DFT results

Within DFT-HSE06, rock salt samarium monosulphide (valence configuration includes 4f) is found to have an average volume per atom of 27 Å^3/atom. Experimentally, SmS (Fm-3m) has a volume of 23.15 Å³/atom (diffraction). Within DFT-r2SCAN, AlB2-type chromium diboride is found to have an average volume per atom of 8 Å^3/atom. Measurements on it find a volume of 7.82 Å³/atom (diffraction). Within DFT-r2SCAN, B20 osmium monosilicide is found to have an average volume per atom of 13 Å^3/atom. As measured, OsSi (P213) has a volume of 13.22 Å³/atom (diffraction). Within optB86b-vdW, In6S7 (hexaindium heptasulfide) [P2_1/m] is found to have an average volume per atom of 23 Å^3/atom. Measurements on it find a volume of 22.86 Å³/atom (diffraction).